DFT results

Crystal; Space group; Method; Average volume per atom [Å3/atom]; measured
O9Sn2Ti4; C2; DFT (r2SCAN); 14.4; -
AlC3Y3; P63/m; r2SCAN+rVV10; 17.0; -
Nb3Cu2Bi2; P4/mmm; DFT (r2SCAN); 21.2; -
Zr3N4; P63/m; DFT (r2SCAN); 17.0; Zr3N4 (I-43d): volume 10.94 Å³/atom (diffraction)